Bi2FeGaO6 (space group P1), (111) surface
functional: r2SCAN+U
remark: may be polar
surface energy per unit area: 0.91 J/m2

monoclinic Co2PS3 (space group P2_1)
functional: r²SCAN
volume per atom: 13.6 Å3/atom

tetragonal BeCu2GeS4 (space group I-42m)
functional: r²SCAN
calculated energy gap: 0.69 eV

double perovskite Ba2MnMoO6
functional: r²SCAN
heat of formation: -2.68 eV/atom

monoclinic BaF7GaMn (space group C2/c)
functional: r2SCAN+U
heat of formation: -3.37 eV/atom

chalcopyrite cadmium tin diarsenide (space group I-42d)
functional: r²SCAN
heat of formation: -0.20 eV/atom
observed: formation enthalpy -60.7 kJ/mol, or -0.157 eV/atom

orthorhombic AlLa2Te (space group Cmcm)
functional: r2SCAN+rVV10
elastic shear modulus: 30 GPa
E-modulus: 76 GPa

orthorhombic CGaNb3 (space group Cmcm)
functional: r²SCAN
density: 8.05 g/cm3
energy relative to competing phases: -26 meV/atom
cohesive energy: 6.53 eV/atom
total density of states (TDOS) at E_F: 0.46 per eV per atom

Mn3Ga2O8 (space group C2/m), start: r²SCAN
functional: DFT (r2SCAN)
band gap of the r2SCAN starting point for G0W0: 1.35 eV

orthorhombic KO3RbSi (space group Ama2)
functional: diffusion Monte Carlo on cohesion (with LDA's fixed nodes)
E_coh (DMC): 4.95 eV/atom

monoclinic Cu2S3SeSiZn (space group Cm)
functional: r²SCAN
heat of formation: -0.62 eV/atom

ZnTe (space group F-43m)
functional: HSE06
calculated minimum direct band gap: 2.32 eV
observed: band gap 2.25 eV (zinc blende)

orthorhombic hafnium diarsenide (space group Pnma)
functional: r2SCAN+rVV10
heat of formation: -0.89 eV/atom

triclinic BGd3O3S3 (space group P-1)
functional: r²SCAN
volume per atom: 16.9 Å3/atom
observed: volume 16.86 Å³/atom (293 K, diffraction)

cubic Cr4CuGaSe8 (space group F-43m)
functional: r²SCAN
elastic shear modulus: 38 GPa
E-modulus: 99 GPa

tetragonal Au8Rh (space group I4/mmm), (1 0 0) face
functional: r²SCAN
work function Φ: 5.07 eV

monoclinic Cd3Mg2S4Te (space group C2)
functional: r²SCAN
volume per atom: 26.1 Å3/atom

orthorhombic AsPSiZn (space group I2_12_12_1)
functional: HSE06
calculated minimum direct band gap: 1.84 eV

orthorhombic iridium monosilicide
functional: derived from r2SCAN and from the RPA on formation and cohesion (on r2SCAN's orbitals)
abs(ΔE_f(RPA) − ΔE_f(DFT)): 0.091 eV/atom

sulvanite Cu3S4V (space group P-43m)
functional: the RPA on formation and cohesion (on r2SCAN's orbitals)
ACFDT-RPA formation energy: -0.659 eV/atom

cubic Mn7O12Sm (space group Im-3)
functional: r²SCAN
density: 5.91 g/cm3
energy relative to competing phases: 24 meV/atom
total density of states (TDOS) at E_F: 0.16 per eV per atom

orthorhombic BaMnS4Sn (space group Fdd2)
functional: r2SCAN+rVV10
elastic shear modulus: 17 GPa
E-modulus: 44 GPa

orthorhombic AlV (space group Cmmm)
functional: r²SCAN
heat of formation: -0.31 eV/atom

pilsenite (Bi4Te3) (space group R-3m), (0001) surface
functional: r2SCAN+rVV10
surface energy per unit area: 0.22 J/m2

MgHgTe2 (space group P-4m2)
functional: r2SCAN+rVV10
elastic shear modulus: 13 GPa
E-modulus: 35 GPa

orthorhombic dilithium metasilicate (space group Cmc2_1)
functional: r²SCAN
volume per atom: 9.8 Å3/atom
observed: volume 9.83 Å³/atom (298 K, diffraction)

hexagonal La2PtSi3 (space group P6/mmm)
functional: HSE06
bulk modulus K at the HSE06 level: 104 GPa
shear modulus (HSE06): 70 GPa
HSE06 Young's modulus: 172 GPa

rhombohedral B2Dy3Ir7 (space group R-3m), (01-12) face
functional: r²SCAN
surface energy per unit area: 2.11 J/m2

tetragonal CaLuMn4Si4 (space group P4/mmm)
functional: r²SCAN
magnetic moment per atom: 0.00 Bohr magnetons per atom

chalcopyrite-type LiN2P
functional: DD-RSH-CAM
calculated difference between the lowest direct and fundamental band gaps (E_dir − E_g) in DD-RSH-CAM: 0.91 eV

orthorhombic potassium tetrafluoroargentate(II) (space group Cmce), (1 0 0) face
functional: r²SCAN
IP: 6.19 eV

cubic As3Ga4Sb (space group P-43m)
functional: r2SCAN+rVV10
magnetic moment per atom: 0.00 Bohr magnetons per atom